Within LDA (VWN), MgY2Rh2 (Immm) (external pressure of 6 GPa) is found to have a density of states within about 0.2 eV of the Fermi energy of 0.519 states/eV per atom. Within DFT (PBEsol), LuCd2 (P6/mmm) is found to have a resistivity–mean free path product in the basal plane of 12.84 10⁻¹⁶ Ω m² and a ρλ along the c-axis of 7.220 10⁻¹⁶ Ω m². Within DFT (PBEsol), Mo3Ir (Pm-3n) (-2% uniaxial strain along [111]) (remark: without LO-TO splitting) is found to have a highest phonon wavenumber at q = 0 (without LO–TO splitting) of 289 1/cm. MnAgZnIn (P4mm) ([110] axis strained uniaxially by -0.75%) was studied in DFT (PBEsol) (remark: doubtful: it relaxed to a cell whose proportions differ from the given one's by over 8%), where its cell volume per atom equals 15.9 Å3/atom. Within HSEsol, InAl3Ga2N6 (Cm) (+3% (001) biaxial strain, out-of-plane dimension fixed) is found to have a calculated min. direct gap of 3.163 eV. Ga2Al5As4Sb3 (R3m) was studied in DFT (r2SCAN), where its formation energy per atom equals -0.41 eV/atom. Sc4AsSb3 (Cmmm) was studied in AM05, where its cell volume per atom equals 23.3 Å3/atom. NaAgF6 (R-3) ([1-100] axis strained uniaxially by -1%) was studied in GW (G₀W₀@HSE06), where its calculated band gap Eg equals 6.05 eV. La3Ga2 (I4/mmm) was studied in DFT (r2SCAN), where its cell volume per atom equals 28.4 Å3/atom. Ga2AlSbAs2 (C222) was studied in hybrid DFT (HSE06), where its calculated band gap Eg equals 0.00 eV. Within DFT (PBEsol), Au3VSe4 (P-43m) is found to have a frequency of the lowest Γ-point optical mode (negative values denote imaginary frequencies) of 32.09 1/cm and a birefringence (ne − no) of 0.000. MgY2F8 (C2/m) (+3% uniaxial strain along [010], other dimensions held) was studied in DFT (PBEsol), where its frequency of the lowest Γ-point optical mode (negative values denote imaginary frequencies) equals 108.2 1/cm, its one-third of the trace of the high-frequency dielectric tensor equals 2.368 and its direction-averaged n(0) equals 1.539. Au3AgNi2 (P4/mmm) was studied in hybrid DFT (HSE06) (remark: doubtful: the cell isn't fully relaxed), where its net magnetic moment μ equals 0.34 μB/atom. Within DFT (r2SCAN), In3Al3P2Sb4 (P3m1) (external pressure of 3 GPa) is found to have a volumetric change of -4.734 %. Within hybrid DFT (HSE06), BiInS3 (P2_1/m) (ε_biax = +0.8% in the (010) plane) is found to have a calculated band gap Eg of 2.04 eV. In the lab, BiInS3 (Pnma) shows a band gap of 1.3 eV (film, 500 nm, optical absorption). Within DFT (r2SCAN), ZnHg3Se4 (Amm2) is found to have a frequency of the lowest Γ-point optical mode (negative values denote imaginary frequencies) of 11.16 1/cm.